DFT results

normal spinel Mg2O4Sn by WC => energy of formation -2.32 eV per atom
GaInO3 in Cm by PBEsol => energy of formation -1.72 eV per atom
N2OTi2 in Cmc2_1, No. 36 by RPBE => energy of formation -1.72 eV per atom
ordered Sn0.125Ge0.875 in P-43m, No. 215 by PBE => energy of formation 0.03 eV per atom
ordered Ta0.5Nb0.5C in P3m1, No. 156 by PBE => energy of formation -0.66 eV per atom
Ga5PtW2 in P4/mmm, No. 123 by PW91 (remark: doubtful: it includes the strain energy of another functional's geometry) => energy of formation 0.17 eV per atom
Nb2O10PTa in P4mm, No. 99 by PBEsol => energy of formation -2.44 eV per atom
HgPbSTe in P4/mmm, No. 123 by r²SCAN+SOC => energy of formation -0.26 eV per atom
Cd3PSb in Pmm2, No. 25 by PET-OMAD-S (machine-learned potential) => energy of formation 0.06 eV per atom
Br6CdGe2 in P-3m1, No. 164 by rVV10 => energy of formation -0.96 eV per atom
AsNi3Sr in P4/nmm, No. 129 by PBE => energy of formation -0.32 eV per atom
orthorhombic KNbO3 by optB88-vdW => energy of formation -2.89 eV per atom [observed: formation enthalpy = -1336 kJ/mol (orthorhombic perovskite, powder, 298 K, oxide melt solution calorimetry with thermochemical cycle)]
As3Cl3Sn2Sr2 in Cm, No. 8 by optB88-vdW (remark: doubtful: it includes the strain energy of another functional's geometry) => energy of formation -1.18 eV per atom
ordered In0.125Ga0.875Sb in P3m1, No. 156 by PW91 (remark: doubtful: it includes the strain energy of another functional's geometry) => energy of formation -0.11 eV per atom
ZrCrN2 in P-6m2 by revPBE (remark: not the ground state; doubtful: it includes the strain energy of another functional's geometry) => energy of formation -0.84 eV per atom
C6Nb3Si2Zr in P3m1, No. 156 by PBE => energy of formation -0.03 eV per atom